1. Cu2NiSn (P4/mmm, #123): r²SCAN (remark: without LO-TO splitting) highest optical phonon frequency at Γ 223 cm^-1
2. TaMoSi2 (R-3m): GGA-PBEsol mean atomic volume 15.9 Å^3/atom
3. WRhPd6 (P4/mmm, #123): PBEsol+DMFT maximum long-time d-shell magnetic moment in the paramagnetic phase 0.413 μB, maximum instantaneous local moment of a d shell 1.233 μB, mass enhancement m*/m 1.275
4. Co4Fe5Ni (P2/m): PET-OMat-S (machine-learned potential) G_Hill 64.63 GPa, Hill-averaged Young's modulus 172.5 GPa, isotropic Poisson ratio (VRH) 0.334, longitudinal sound speed in the polycrystalline material 5.584 km s⁻¹, S-wave velocity of the polycrystalline material 2.786 km s⁻¹, elastic-constant Debye temperature TD 413.0 K
5. MoCu3S4 (P-43m, #215): GGA-PBEsol total magnetic moment per atom 0.06 Bohr magnetons per atom
6. Ti2CoAl4 (Cm, #8): GGA-PBEsol formation energy -0.31 eV per atom
7. BaNiO2 (Cmcm), +1.6% biaxial strain in the (100) plane: r²SCAN (remark: doubtful) electron effective mass m* 1.55 m0
8. Na6CrS4 (P63mc): r²SCAN largest local magnetic moment (spin contribution) 3.565 μB
9. ordered In0.2Sc0.8N (I4/m, #87), (001) biaxial strain, ε = -0.75%: r²SCAN mean atomic volume 11.6 Å^3/atom
10. Pd5Ni4 (C2/m, #12): PET-OMat-S (machine-learned potential) lowest optical phonon frequency at Γ (imaginary shown as negative) 78.94 cm^-1
11. Ga4Al3N7 (R3m, #160): HSE mean atomic volume 8.8 Å^3/atom
12. ThZrTiO6 (Cm, #8), +1.6% axial strain along [100] at fixed cross-section: r²SCAN+rVV10 (remark: doubtful) hole conductivity effective mass (directional harmonic mean) 1.558 m0
13. WMo3S7Se (P3m1, #156): GFN1-xTB (tight binding) (remark: doubtful: it relaxed to a cell whose proportions differ from the given one's by over 8%) mean atomic volume 17.8 Å^3/atom
14. HfOI2 (R3m, #160): HSE06+D3 calculated smallest valence-to-conduction band gap at the same k-point 1.905 eV, median optical transition energy E_med 6.454 eV
15. Fe5Ga (P4/mmm, #123), lattice parameters set to Fe5Si values: AM05 electronic density of states near the Fermi level (within about 0.2 eV) 0.847 states/eV per atom, DOS spin polarization near EF -20.86 %, largest local magnetic moment (spin contribution) 2.432 μB
16. Mo6SnPb (Pm-3, #200), (001) biaxial strain, ε = -1.5%: r²SCAN mean atomic volume 16.5 Å^3/atom
17. Zr3VCN3 (P4/mmm): r²SCAN+SOC (remark: not the ground state) total magnetic moment per atom 0.24 Bohr magnetons per atom
18. C10H8As3O6Nb (C2): DSH calculated energy band gap 3.68 eV
19. SrReTeO6 (P312, #149): PBEsol+SOC electronic density of states near the Fermi level (within about 0.2 eV) 0.427 states/eV per atom, largest local magnetic moment (spin contribution) 0.716 μB, magnitude of the largest atomic orbital magnetic moment 0.157 μB
20. MgBeZn2Se4 (Ama2): r²SCAN hole conductivity effective mass (directional harmonic mean) 0.377 m0, E − E(I-42m ordering) 11.21 meV per atom
21. LaPt2As (I-42d, #122): r²SCAN density 10.17 g/cc, average distance from each atom to its closest neighbor 2.549 Å, lattice parameter along the a axis 5.034 Å, unit-cell edge length c 15.57 Å, ⟨d⟩ from the La site to its 12 NNs 3.487 Å
22. C3I3N3 (R-3c, #167), under 1.5 GPa: rVV10 electron effective mass m* 0.95 m0
23. Pb7Si2C3 (Cm, #8): GGA-PBEsol formation energy 1.01 eV per atom
24. Ru2MoCrN4 (P-6m2, #187): HSE formation energy 0.27 eV per atom
25. Sr2AuZn3 (Imm2, #44): WC electronic density of states near the Fermi level (within about 0.2 eV) 0.620 states/eV per atom
26. C5P4 (R3c, #161): PET-MAD-S 1.6+D3(BJ) (machine-learned potential) formation energy 1.19 eV per atom
27. WSe2 (P-6m2), -3% biaxial strain in the (0001) plane: HSE06+D3 calculated smallest valence-to-conduction band gap at the same k-point 2.460 eV, hole conductivity effective mass (directional harmonic mean) 0.589 m0, elastic strain energy 30.93 meV per atom, mean biaxial stress (tension positive) -8.280 GPa [experiment: WSe2 (single layer, P63/mmc): hole mass 0.54 m_e (monolayer, film, ARPES); unstrained WSe2 (P63/mmc): smallest direct gap 1.62 eV (spectroscopic ellipsometry)]
28. SrNbF6 (Fm-3m, #225), -1.2% strain applied along the [110] axis: r²SCAN density 2.888 g/cc, average distance from each atom to its closest neighbor 2.034 Å, shortest F–neighbor distance in the first coordination shell 1.980 Å, maximum first-shell F–neighbour separation r_max 1.981 Å, average Poisson strain 0.532 %
29. ordered Hf0.5Zr0.5Cr2 (P-3m1, #164): GGA-PBEsol lowest optical phonon frequency at Γ (imaginary shown as negative) 100.9 cm^-1
30. LiAgB2S4 (I-4), +1.12% shear strain between [110] and [001]: r²SCAN calculated smallest valence-to-conduction band gap at the same k-point 2.826 eV
31. La2W2C3 (C2/m, #12): GGA-PBEsol electronic density of states near the Fermi level (within about 0.2 eV) 0.378 states/eV per atom
32. VMnCoNi (Pmmm, #47): GGA-PBEsol (remark: doubtful) M_orb for the most magnetic atomic species 0.014 μB, G_Hill 124.4 GPa, Hill-averaged Young's modulus 315.0 GPa, isotropic Poisson ratio (VRH) 0.267, longitudinal sound speed in the polycrystalline material 6.754 km s⁻¹, S-wave velocity of the polycrystalline material 3.811 km s⁻¹